Simulation summary

[r2SCAN] B₈MgSr in Pmn2₁, #31: mean density of states in a window of roughly ±0.4 eV centred on EF = 0.023 states/eV per atom
[PBE] CuN₂NaTi in P4̄m2, #115: ΔHf = -0.61 eV atom⁻¹
[PBE] AlInSb₂ in Pmn2₁, #31, (100)-plane biaxial strain: +1.5%: total energy per atom referenced to zero strain = 3.650 meV atom⁻¹, average in-plane normal stress (+ tensile, − compressive) = 1.102 GPa
[PBEsol] Al₈As₅P₃ in Pm, #6, under uniaxial strain of -3.6% in the [001] direction: CBM effective mass = 0.31 m_e
[PBE0@PBE] ORbTl in P4/nmm, #129: calculated energy band gap = 1.86 eV
[PBE] alpha-nickel(II) sulfide in P6₃/mmc, #194, (0001)-plane biaxial strain: +1.2% (remark: without LO-TO splitting): maximum zone-center phonon frequency (no LO-TO splitting) = 269 cm-1; vs observed: unstrained NiS (R3m): highest zone-centre phonon 370 cm⁻¹ (Raman)
[PBEsol] HgSe₂Zn in P3m1, #156, applied [112̄0]–[11̄00] shear of +1.5%: total energy per atom referenced to zero strain = 0.273 meV atom⁻¹, τ_shear = 0.245 GPa
[PBE+U] Co₂Ge₂Li₂O₇ in Ama2, #40: lattice constant a = 14.22 Å, lattice parameter b = 9.652 Å, c-axis length = 5.226 Å
[PET-OMat-S (machine-learned potential)] FePd in R-3m: ΔHf = 0.00 eV atom⁻¹
[PBE] pyrochlore cadmium pyrotantalate, (001)-plane biaxial strain: +3%: atomic volume = 13.6 A^3/atom; vs observed: unstrained Cd2Ta2O7 (Fd-3m): volume 12.71 Å³/atom (diffraction)
[PBE] O₉Ru₂SnSr₃ in Cmmm, #65, (001)-plane biaxial strain: +1.5%: lattice constant a = 5.775 Å, lattice parameter b = 17.30 Å, c-axis length = 3.988 Å, ρ = 6.064 g/cm³, mean nearest-neighbor separation = 2.171 Å, minimum first-shell distance around Sn = 1.994 Å
[MACE-MPA-0+D3(BJ) (machine-learned potential)] Mo₃S₈W in Imm2, #44, under uniaxial strain of +1.5% in the [001] direction: total energy per atom referenced to zero strain = 3.284 meV atom⁻¹, uniaxial stress σ (positive in tension) = 3.907 GPa
[PBE] HfZrGe2O8 in P422: calculated energy band gap = 3.77 eV
[PBEsol] AgCu2Sn in Pmm2, -2.25% uniaxial strain along [001], other dimensions held (remark: doubtful): mean density of states in a window of roughly ±0.2 eV centred on EF = 0.272 states/eV per atom
[PBEsol] tungsten disulfide, two-dimensional structure, both in-plane lattice constants changed by +0.5%: CBM effective mass = 0.29 m_e
[LDA] α-lithium aluminum oxide: calculated energy band gap = 6.11 eV
[MACE-MPA-0 (machine-learned potential)] HfO₈Si₂Sn in I4̄m2, #119: Hill shear modulus = 90.91 GPa, Hill Young's modulus EH = 237.6 GPa, elastic stiffness c11 = 361.4 GPa, elastic stiffness c12 = 69.29 GPa, elastic stiffness c13 = 143.4 GPa, elastic stiffness c33 = 444.5 GPa
[PBEsol] cubic scandium nitride, applied [110]–[001] shear of +2.25%: mean nearest-neighbor separation = 2.236 Å, minimum first-shell distance around Sc = 2.236 Å, maximum first-shell bond length around scandium = 2.236 Å
[PBE] CoFePt in I4mm, #107, in the FeCoNi lattice: magnetization M = 1.46 μB per atom
[PBEsol] As₂Ga₂PSb in I4̄m2, #119: ρ = 4.938 g/cm³, mean nearest-neighbor separation = 2.473 Å, lattice constant a = 3.988 Å, c-axis length = 18.70 Å, mean bond length between the Sb site and its 4 nearest neighbours = 2.783 Å
[r²SCAN+D3(BJ)] Ga₄In₄SSe₇ in P3m1, #156: calculated lowest direct band-gap energy E_dir = 0.901 eV
[PBE] Rb3SbSe4 in I-42m: ΔHf = -0.78 eV atom⁻¹
[r2SCAN] manganese aluminate spinel in Fd3̄m, #227, (001)-plane biaxial strain: -0.8%: ρ = 4.210 g/cm³, mean nearest-neighbor separation = 1.926 Å, minimum first-shell distance around Al = 1.914 Å, maximum first-shell bond length around aluminum = 1.929 Å, lattice strain perpendicular to the (001) planes = 0.966 %; vs observed: unstrained MnAl2O4 (galaxite, Fd-3m): density 4.03 g/cm³ (given as specific gravity)
[r²SCAN+D3(BJ)-ATM+SOC] KAgO in I4/mmm: calculated lowest direct band-gap energy E_dir = 2.021 eV